Computed values

According to DFT (PBEsol), a Co$_\text{Ni}^{0}$ center (site 1 of 2) in CoNi$_3$ (space group I4/mmm) (supercell size: 32 atoms, chemical potential limit: Ni-rich) has a defect formation energy of 0.01 eV.

At the MACE-MPA-0 (machine-learned potential) level, a Mn$_\text{Ru}$ center in Heusler TiAlRu$_2$ (1 in every 16 substituted) shows a substitutional energy of 0.70 eV.

According to DFT (PBE), ZnP$_2$O$_6$ (space group C2/c) has a unit-cell edge length a of 9.969 Å, a cell parameter along the b axis of 9.115 Å, a lattice constant c of 5.047 Å, a mass density of 3.424 g/cc, an average nearest-neighbor distance of 1.593 Å and a conventional unit cell angle β of 109.2 °. Measurements on it find a = 9.734, b = 8.889, c = 4.963 Å (diffraction structure determination, on the paper's own axes). Measurements on ZnP2O6 (amorphous) find a density of 2.88 g/cm³ (melt-quenched glass).

At the MACE-MPA-0 (machine-learned potential) level, Co4HfZrSi3Ge (space group Amm2) shows a bulk modulus B of 181 GPa.